Computed values

Cd4FeOTe4 (I-4) by DFT (r2SCAN) → volume 29.1 Å³ per atom
Cd4Sn3GeAs8 (I-4m2) by PET-OMAD-S (machine-learned potential) → volume 27.3 Å³ per atom
ZnSbI (P2₁/m, monoclinic) by rev-vdW-DF2 → volume 34.3 Å³ per atom
Fe₂Co₂Ni (R3m, rhombohedral) by DFT-PBEsol → volume 10.7 Å³ per atom
ZrAlNb2C3 (Cm) by hybrid DFT (HSE06) → volume 12.7 Å³ per atom
Ti₄Hf₂Ir₄Co₂AlGa₃ (Fmm2, orthorhombic) by DFT (r2SCAN) → volume 14.9 Å³ per atom
La₂YCu₃O₆ (C2/m, monoclinic) by DFT-PBEsol → volume 16.8 Å³ per atom
BeO2 (Pa-3) by DFT-PBEsol → volume 6.5 Å³ per atom
Pt6AlGa (I-42m) by DFT (r2SCAN) → volume 14.9 Å³ per atom
BaCdSbBr (C2/m) by PET-MAD-S 1.6 (machine-learned potential) (remark: doubtful) → volume 35.0 Å³ per atom
Ba5Bi2O2 (C2/m) by DFT-PBEsol → volume 33.5 Å³ per atom
NbW3 (Fm-3m) by r2SCAN+SOC → volume 16.3 Å³ per atom
MgFe₄Sn₆ (I4̄2m, tetragonal) by SevenNet-0 (machine-learned potential) → volume 18.9 Å³ per atom
Ti₆CuGa₂ (P6̄2m, hexagonal) by BEEF-vdW → volume 16.3 Å³ per atom
Yb₃AuIn₃Ge₂ (P6̄2m, hexagonal) by PET-OMat-S (machine-learned potential) → volume 22.5 Å³ per atom [expt.: volume 22.77 Å³/atom (293 K, diffraction)]
Ru2CoNi3 (P3m1) by PET-OMat-S (machine-learned potential) → volume 12.1 Å³ per atom
MgCe₂Ni₂ (P4/mbm, tetragonal) by DFT-PBEsol → volume 19.6 Å³ per atom
Ti₅Cu₃ (Im3̄m, cubic) by MACE-MPA-0 (machine-learned potential) → volume 14.8 Å³ per atom
Pb₈Te (I4/mmm, tetragonal) by DFT-PBEsol → volume 30.0 Å³ per atom
YLu₃As₂SbBi (Pm, monoclinic) by DFT-PBEsol → volume 25.3 Å³ per atom
Ta₂MoOs (Fm3̄m, cubic) by DFT-PBEsol → volume 16.0 Å³ per atom
PdNiCuIn2 (P3m1) by DFT (r2SCAN) → volume 16.9 Å³ per atom
Sr7Ca3 (P-1) by r2SCAN+D3(BJ) → volume 51.2 Å³ per atom
Rb2CuTaSe4 (Fddd) by DFT-PBEsol → volume 30.1 Å³ per atom [expt.: volume 31.01 Å³/atom (diffraction)]